First-principles data

DFT-r2SCAN gives Sr3LaAl8 (#63) a bulk modulus B0 of 51 GPa.

DFT-r2SCAN predicts that Hf7TiO16 (#2) has an average volume per atom of 11 Å³/atom.

DFT-r2SCAN gives BeSiAs2 (#33) an enthalpy of formation of -0.3 eV per atom.

DFT-r2SCAN gives the (01-11) surface of SrMg2N2 (P-3m1) (remark: on (01−11), O next to Sr, H to N) a r2SCAN energy of H2O fragments coadsorbed on neighboring sites of -2.21 eV.

DFT-r2SCAN gives RbBiSiO5 (Pna21) a bulk modulus B0 of 78 GPa.

an estimate of Ce³⁺'s light (PBEsol ΔSCF and a learned potential's force constants, scaled to measurement) predicts that BaCaSiO4 (#62) has an estimated Ce³⁺ 5d→4f emission energy of 2.94 eV.

DFT-HSE06 gives Be4ZrN4 (#15) (carriers: holes) a smallest eigenvalue of the HSE06 hole effective mass tensor of 0.50 m_e, a largest principal hole effective mass (HSE06) of 25.09 m_e, an assured DOS mass md* for holes from HSE06 of 2.03 m_e, a valence band complexity factor Nv*K* from HSE06 of 2.1, an assured p-type complexity factor at the HSE06 level of 2.1 and a minimum same-k energy spacing between the topmost valence band and the next near the valence band maximum in HSE06 of 0.23 eV.

DFT-r2SCAN gives the (100) surface of PdAlO4 (I41md) a surface formation energy of 1.1 J m⁻².

DFT-r2SCAN predicts that Hf2ZrCN2 (#129) has a bulk modulus B0 of 263 GPa.

r2SCAN+rVV10 predicts that MgBe2S3 (Cmc21) has a volumetric mass density of 2.30 g/cc, an E_compound − E_competing phases of 51 meV per atom and a cohesive energy of 4.48 eV per atom.

DFT-r2SCAN gives Hf2ON2 (#15) an enthalpy of formation of -2.4 eV per atom.

DFT-r2SCAN predicts that the (041) surface plane of CuGa2O2(AsO4) (#15) has a surface formation energy of 0.6 J m⁻².

DFT-r2SCAN predicts that Ni2Ir3Ga3 (#166) has an enthalpy of formation of -0.3 eV per atom.

DFT-r2SCAN predicts that NiCr3Ru4(BO3)8 (#148) (remark: the magnetic order is undecided) has an energy change from FM to the most stable non-FM ordering of -33 meV per magnetic atom.

r2SCAN+rVV10 predicts that the (120) Mg3CdS4 surface (#31) has a surface formation energy of 0.7 J m⁻².

r2SCAN+rVV10 gives the (001) surface of CsW2O6F (C2) a surface formation energy of 0.2 J m⁻².

DFT-r2SCAN gives OsIr (P4/mmm) an average volume per atom of 14 Å³/atom.

DFT-r2SCAN gives BaLuCuS3 (#63) an average volume per atom of 22 Å³/atom.

r2SCAN+rVV10 predicts that hafnium ditelluride (#227) has an enthalpy of formation of -1.0 eV per atom.

r2SCAN+rVV10 gives Cs2NaTaTe4 (P42/nnm) a theoretical energy band gap of 1.3 eV.

DFT-r2SCAN predicts that Lu14RhHfW8O48 (P2) has a bulk modulus B0 of 181 GPa.

Experiment gives Bi2O3 (alpha, monoclinic, P21/c) a bulk modulus of 85.4 GPa (powder, 300 K, high-pressure synchrotron XRD). DFT-r2SCAN gives Bi2O3 (R3) a bulk modulus B0 of 47 GPa.

r2SCAN+rVV10 predicts that Nb2Te3SeI4 (#1) has a net magnetic moment μ of 0.0 μ_B/atom.

DFT-HSE06 predicts that enargite-type copper thiophosphate has a theoretical direct gap Eg^dir of 2.34 eV.